DFT results

- Ca₂OPo in P4/nmm: HSE (remark: doubtful) orientationally averaged effective hole mass (harmonic average) 0.379 m₀
- N₂VZr in Pmma, at the lattice parameters of ZrTiN₂: HISS maximum site-projected spin moment 1.359 μB
- HfLiRhSn in F4̄3m: PET-OMAD-S (machine-learned potential) lowest optical phonon frequency at Γ (imaginary shown as negative) 147.2 cm-1, average lattice thermal conductivity at 300 K 11.00 W/m-K, average lattice thermal conductivity of the isotopically pure crystal at 300 K 11.38 W/m-K
- BaPdZn₂ in R3̄m, +3.6% equibiaxial strain in (0001): optB88-vdW volume per atom 25.4 Å^3/atom
- alpha-germanium telluride: r²SCAN (remark: without LO-TO splitting) top zone-centre optical mode 159 cm-1 [experimental value: highest zone-centre phonon 127 cm⁻¹ (rhombohedral ferroelectric, Raman scattering)]
- InSeH in P1: HSE06+D3(BJ) (remark: doubtful: the differences between the cells may be largely numerical noise or rounding; without LO-TO splitting) top zone-centre optical mode 4281 cm-1
- copper(I) tetracyanoborate in P4̄3m, -1.5% uniaxial strain parallel to [001]: MACE-MPA-0 (machine-learned potential) lowest optical phonon frequency at Γ (imaginary shown as negative) 104.0 cm-1
- AuSn in R3̄m: SCAN (remark: doubtful: it includes the strain energy of another functional's geometry) relative energy E_rel (reference: P63/mmc structure) 31.39 meV/atom
- cesium dichloroiodide in R3̄m: MS0 volume per atom 37.4 Å^3/atom [experimental value: volume 35.27 Å³/atom (diffraction)]
- LiCuInAlTe3S in P1: GGA-PBEsol (remark: doubtful) static dielectric constant ε_0 11.3
- Cs4Pt2S2TeSe in Cm: mBJ (remark: doubtful) orientationally averaged effective hole mass (harmonic average) 1.370 m₀
- Be2Si2P3Sb in C2: optPBE-vdW computed band-gap energy 0.87 eV
- AuGeSc in F4̄3m: PBEsol on HSE06 bands with spin–orbit coupling isotropic average of the electron mobility at T = 300 K 197.2 cm² V⁻¹ s⁻¹, hole mobility at 300 K averaged over x, y and z 758.2 cm² V⁻¹ s⁻¹
- GeO₄Si in C222₁: GGA-PBEsol theoretical density 3.113 g/cm3, mean nearest-neighbor separation 1.649 Å, lattice constant a 7.076 Å, b lattice parameter 7.081 Å, cell parameter along the c axis 7.014 Å, mean bond length at the Si site for 4-fold coordination 1.631 Å
- Be₂F₅Rb in C2, shear strain of +3% between the [010] and [100] directions: r²SCAN static dielectric constant ε_0 4.5
- CdCu₂GeSSe₃ in Cm, at a pressure of 3 GPa: HSE12s computed E_g^dir 1.369 eV
- Pb₂Ru in I4/mcm, at a pressure of 3 GPa: GGA-PBEsol (remark: without LO-TO splitting) top zone-centre optical mode 194 cm-1
- Li6Au2IBr3 in C2: GGA-PBEsol (remark: without LO-TO splitting) top zone-centre optical mode 357 cm-1
- Hf₂Se₂Te₄Zr in P3m1, +0.8% uniaxial strain parallel to [112̄0]: r2SCAN+D3(BJ) average transverse strain -0.167 %
- GaGeNa in P6₃/mmc: GGA-PBEsol electron effective mass m* 0.31 m₀
- PTaTi in Pmmn: MACE-MPA-0 (machine-learned potential) (remark: doubtful: it relaxed to a cell whose proportions differ from the given one's by over 8%) volume per atom 15.8 Å^3/atom
- MgSSe₄Zn₄ in I4̄m2: r²SCAN orientationally averaged effective hole mass (harmonic average) 0.365 m₀
- In₂Rh₂Sn in P3̄m1: GGA-PBEsol formation energy -0.43 eV/atom
- hexagonal boron nitride, shear strain of +3% between the [0001] and [11̄00] directions: r2SCAN+rVV10 mean nearest-neighbor separation 1.444 Å, smallest first-neighbour distance of nitrogen 1.444 Å, distance from N to its farthest first-shell neighbor 1.444 Å